First-principles data

| Compound | Space group | Case | Theory | Remark | Result | observed |
|---|---|---|---|---|---|---|
| beta-Ge3N4 | #176 | carbon on the nitrogen site (site 1 of 2), 1/16 substitution | GGA-PBE | - | total magnetization of the cell 1 μ_B; largest local magnetic moment (spin contribution) 0.443 μ_B | - |
| H2FeO2 | P-3m1 | sheet, 2 layers | LDA+U | doubtful | magnetization M 0.80 μB per atom | - |
| monoclinic In3GaSe3S | #6 | - | DFT-LDA | - | harmonic average of the effective mass of holes over crystal directions 0.145 mₑ | - |
| trigonal CdHgBe2S4(11-20) surface | #156 | 9.3 Å thin film | PET-OMat-S+D3(BJ) (machine-learned potential) | - | surface formation energy 0.23 J m⁻² | - |
| orthorhombic TiIrO4 | #65 | indium on the iridium site, 1/4 substitution | r²SCAN | - | ΔE_sub -1.91 eV | - |
| ilmenite-type MnSnO3 | #148 | niobium on the tin site, 1/8 substitution | r²SCAN | - | a 5.373 Å; lattice parameter c 14.41 Å; average of the 6 shortest interatomic distances from the doping site 2.062 Å; volume change per atom -0.062 % | - |
| hexagonal Co3Ge2(11-20) surface | #187 | 7.8 Å thin film | r²SCAN+rVV10 | doubtful | workfunction 4.86 eV | - |
| monoclinic YSc4Al2N7 | #8 | neutral scandium vacancy defect (site 4 of 4), 42-atom supercell | GGA-PBEsol | doubtful | total magnetization of the cell 0.995 μ_B | - |
| β-Si3N4(0001) surface | - | 5.9 Å thin film | DFT-LDA | - | ionization energy 6.32 eV | - |
| monoclinic CrF2 | #14 | silver on the chromium site, -1.2% biaxial strain in the (100) plane, 1/12 doping | GGA-PBEsol | - | a 3.517 Å; cell parameter along the b axis 4.615 Å; lattice parameter c 5.448 Å; average of the 4 shortest interatomic distances from the doping site 2.358 Å; volume change per atom 0.307 % | - |
| VSe2 | P-3m1 | sheet, 1 layer | vdW-DF-cx | - | workfunction 5.11 eV | VSe2 (P-3m1): work function 5 eV (film, 1 layer, 300 K, synchrotron photoemission) |
| rutile GeO2(100) surface | #136 | 6.6 Å thin film | rigid-ion Morse (force field) | - | surface formation energy 2.10 J m⁻² | - |
| hexagonal AgIn | #187 | copper on the silver site, 1/18 substitution | GGA-PBE | - | ΔE_sub 0.32 eV | - |
| orthorhombic CuS(001) surface | #63 | 5.5 Å thin film | PET-OMat-S (machine-learned potential) | - | surface formation energy 0.66 J m⁻² | - |
| monoclinic Cs2MnTe2 | #15 | neutral hydrogen interstitial, 30-atom supercell | GGA-PBE | - | total magnetization of the cell 1 μ_B; largest local magnetic moment (spin contribution) 4.106 μ_B | - |
| 2H-WS2 | #194 | atomically thin sheet, 4 layers thick | HSE06@PBE | - | electron affinity (EA) 3.68 eV | WS2 (R3m): electron affinity 3.62 eV (film, 1 layer, inverse photoemission with UPS) |
| Y3LuNi4Sb4 | P-43m | - | GGA-PBEsol | - | E_f -0.93 eV/atom | - |
| VGe3 | Pm-3n | neutral V vacancy, 32-atom cell | GGA-PBE | - | average displacement of first-nearest-neighbor atoms away from the defect site 0.011 Å; maximum host-atom displacement 0.013 Å | - |
| monoclinic Ge3Si7 | #8 | gallium on the silicon site (site 5 of 7), 1/21 substitution | PET-OMat-S (machine-learned potential) | - | ΔE_sub 0.28 eV | - |
| low quartz (SiO2) | - | - | HSE | - | theoretical lowest direct band-gap energy E_dir 7.877 eV | SiO2 (P42/mnm): optical gap 8.75 eV (single crystal, 290 K, optical absorption threshold) |
| orthorhombic MoP2 | #36 | - | GGA-PBEsol | - | volume 14.3 Å³/atom | - |
| orthorhombic MgCoO2 | #31 | - | GGA-PBE | not the ground state | largest local magnetic moment (spin contribution) 2.358 μ_B | - |
| tetragonal Ti2Nb2C3N | #139 | - | DFT-LDA | - | volume 10.2 Å³/atom | - |
| rhombohedral CsCd4P3 | #166 | - | GGA-PBEsol | - | E_f -0.19 eV/atom | - |